According to GGA-PBE, tetragonal Ru₂Co₂PtAl₅ intermetallic [P4mm] has an average DOS within approximately ±0.2 eV of the Fermi level of 0.422 states/eV per atom, a degree of spin polarisation around E_F of 4.58 % and a largest local magnetic moment (spin contribution) of 0.363 μB.
According to PW91, a sheet of molybdenum rhenium selenide MoReSe₄ (in-plane strain: +0.75%, biaxial) has an average DOS within approximately ±0.2 eV of the Fermi level of 0.451 states/eV per atom.
At the GGA-PBE level, Ni6MoSi6 [P6/mmm] shows an a-axis length of 4.877 Å, a lattice parameter c of 7.523 Å, a ρ of 6.607 g/cm³, a ⟨d_NN⟩ of 2.376 Å, a minimum first-shell distance around Ni of 2.347 Å and a longest Ni–neighbour distance in the first coordination sphere of 2.527 Å.
In the lab, HfO2 (P21/c) at ambient pressure shows a volume of 11.53 Å³/atom (diffraction). According to GGA-PBEsol, anatase HfO₂ (at 9 GPa) has a mean atomic volume of 13.2 Å3/atom.
According to PET-OMAD-S (machine-learned potential), orthorhombic tantalum niobium nitride TaNb₂N₃ [Pmn2₁] (-0.8% (001) biaxial strain) has an E(ε) − E(0) of 2.869 meV/atom and an average of the two in-plane principal stresses (tension taken as positive) of -5.454 GPa.
According to PW91, a sheet of ordered WTe₁.₅S₀.₅ has a calculated bandgap energy of 1.25 eV.
When unstrained SiO2 (P42/mnm) is measured, the optical gap is 8.75 eV (single crystal, 290 K, optical absorption threshold). At the HSE level, alpha-quartz SiO₂ [P3₂21] (+1% (0001) biaxial strain) shows a calculated min. direct gap of 7.944 eV.
At the r2SCAN+rVV10 level, cubic MnPtAgSn intermetallic [F4̄3m] shows a net magnetic moment μ of 1.07 μB per atom.
At the r²SCAN level, rhombohedral KSbS₂ [R3̄m] shows an electron effective mass of 0.26 m_e.
At the GGA-PBE level, Ba2BiTaO6 [Pmm2] (+1.5% biaxial strain in the (100) plane) shows a lowest optical-branch frequency at the BZ center (negative for an imaginary mode) of -51.25 cm^-1, a mean high-frequency relative permittivity of 4.539 and an orientationally averaged refractive index in the long-wavelength limit of 2.131.
According to GGA-PBE, Pt2Mo-type MoNi₂ has an average DOS within approximately ±0.2 eV of the Fermi level of 0.707 states/eV per atom and a mean Fermi velocity ⟨v_F⟩ of 3.859 10⁵ m/s.
At the MACE-MPA-0 (machine-learned potential) level, orthorhombic InGa₃N₃As [Amm2] shows a compression modulus of 91 GPa.
At the CHGNet 0.3.0 (machine-learned potential) level, yavapaiite-type BaGeP₂O₈ [C2/m] (-3% [100] uniaxial strain) shows an E(ε) − E(0) of 2.859 meV/atom and a tension-positive uniaxial stress of -2.255 GPa.
According to GGA-PBEsol, rhombohedral lithium niobium sulfide LiNbS₃ [R3̄c] has an enthalpy of formation of -0.92 eV/atom.
According to GGA-PBE, monoclinic Pd₄Ni₄Ge₃Si₅ [Pm] (remark: doubtful: it includes the strain energy of another functional's geometry) has an enthalpy of formation of -0.40 eV/atom.
According to GGA-PBE, pyrite-type RuTe₂ (+3% (001) biaxial strain, out-of-plane dimension fixed) has an E(ε) − E(0) of 33.61 meV/atom and an average of the two in-plane principal stresses (tension taken as positive) of 7.364 GPa.